Computed values

cubic lanthanum zirconate (Fd-3m) was studied in DFT-r2SCAN, where its formation energy equals -3.81 eV per atom. Experiment gives La2Zr2O7 (Fd-3m) a formation enthalpy of -4102 kJ/mol (powder, 298 K, high-temperature oxide melt drop solution calorimetry).
Within r2SCAN+rVV10, cubic ordered MgTe₀.₂₅Se₀.₇₅ (P-43m) is found to have a formation energy of -1.33 eV per atom.
Within r2SCAN+U, tetragonal Ba₂₄Mn₇NbO₄₀ (I-4m2) is found to have a formation energy of -2.69 eV per atom.
trigonal GeSiTa (P3₂12) was studied in DFT-r2SCAN, where its formation energy equals -0.30 eV per atom.
Within r2SCAN+rVV10, TlIn5Se7 (P21/m) is found to have a formation energy of -0.67 eV per atom.
Within r2SCAN+rVV10, BaBe2Si2O7 (Pmn21) is found to have a formation energy of -3.21 eV per atom.
triclinic F₁₁Li₄Mn₃O (P1) was studied in r2SCAN+U, where its formation energy equals -2.87 eV per atom.
Within DFT-HSE06, triclinic Bi₄Cu₄O₃₂SeW₇ (P1) is found to have a formation energy of -1.60 eV per atom.